Calculated properties

1. Cu2HPSe4 (P1): GW (G0W0@r2SCAN) calculated smallest direct gap 1.148 eV
2. C8H4N2Se2 (No. 14), under an applied pressure of 1.5 GPa: HSE06+D3 calculated smallest direct gap 3.593 eV
3. In3Al3As4P2 (No. 8), under an applied pressure of 1 GPa: GW (G0W0@r2SCAN) calculated smallest direct gap 1.821 eV
4. C28H18N2O2 (No. 14), under an applied pressure of 1.5 GPa: PBEsol+D3(BJ) calculated smallest direct gap 0.302 eV [expt.: C28H18N2O2 (P21/c): optical gap 1.7 eV (film, UV-vis absorption edge)]
5. Sr2SiCN4 (C2/m), -1.6% biaxial strain in the (001) plane: HSE06@PBE calculated smallest direct gap 2.661 eV
6. Ag2CdSiS3Te (No. 8), +1.6% (001) biaxial strain: HSE06 calculated smallest direct gap 1.687 eV, hole mass (harmonic mean over directions) 0.795 m_e, energy relative to the unstrained cell 2.063 meV/atom, mean in-plane stress, positive in tension 0.882 GPa
7. K2CdPb (No. 63): HSE06 calculated smallest direct gap 0.451 eV
8. Cs4Ca2Cl4IBr3 (No. 38), uniaxially strained by +1% along [010], zero transverse strain: HSE06 calculated smallest direct gap 5.431 eV, energy relative to the unstrained cell 0.302 meV/atom, uniaxial stress, positive in tension 0.312 GPa